compound	symmetry	case	experiment	theory	remark	result
Nb2W2S6TeSe	Pm	-	-	vdW-DF-cx	-	mixing energy relative to NbWS$_3$Te and NbWS$_3$Se in the Pmm2 structure 1.443 meV atom⁻¹
copper rhodium sulfide CuRh$_2$S$_4$	I4$_1$/amd, No. 141	neutral S vacancy (VS), 28-atom supercell, referenced to the pure elements	-	GGA-PBE	-	E$_{form}$ 1.68 eV
rhombohedral MoS$_2$	-	-	volume = 17.68 Å³/atom (diffraction)	LDA	-	mean atomic volume 16.8 Å³ per atom
K$_8$SnSi$_3$O$_{12}$	Pm, No. 6	-	-	SevenNet-0+D3(BJ) (machine-learned potential)	-	maximum zone-centre phonon frequency ω$_{max}$ of the modelled cell 903.5 cm-1
SnBiInTe4	R3m	sheet, 2 layers	-	rev-vdW-DF2	-	mean nearest-neighbour distance 3.055 Å; thickness between the outermost atoms 24.74 Å; mean spacing of neighbouring layers 13.79 Å
YSeH	P-6m2	-	-	GGA-PBEsol	-	formation energy -1.54 eV atom⁻¹
Hf$_3$Zr$_3$C$_2$N$_4$	Amm2, No. 38	-	-	PET-MAD-S 1.6 (machine-learned potential)	-	modulus of rigidity (Hill average) 151.8 GPa; E$_{Hill}$ 367.1 GPa; maximum zone-centre phonon frequency ω$_{max}$ of the modelled cell 566.4 cm-1; mixing energy relative to Zr$_3$CN$_2$ and Hf$_3$CN$_2$ in the I4/mmm structure -4.316 meV atom⁻¹
GeSi$_5$N$_8$	I$\bar{4}$, No. 82	neutral N interstitial (N$_{\mathrm{i}}$), 28-atom supercell, referenced to the pure elements	-	PET-OMat-S (machine-learned potential)	-	E$_{form}$ 4.22 eV
iron bismuth selenide FeBi$_2$Se$_4$	R$\bar{3}$m, No. 166	-	-	LDA	-	density of states N(E) averaged over approximately E$_F$ ± 0.2 eV 0.728 states/eV per atom; spin polarization near the Fermi level -91.13 %; largest atomic spin magnetic moment 3.265 Bohr magnetons
niobium nitride NbN	-	(11$\bar{2}$0) slab, ~7 Å thick	-	HSE	doubtful: this k-mesh is coarse for a metal	workfunction 4.07 eV
nickel oxide NiO$_2$	-	neutral Ni vacancy (VNi) in a sheet, -1.5% in-plane biaxial strain, 36-atom supercell	-	GGA-PBEsol	-	valence band maximum below the vacuum level 7.99 eV
Sr2PdO3	Immm	(001) surface, 12.7 Å film	-	GGA-PBEsol	-	specific surface energy 0.67 J/m2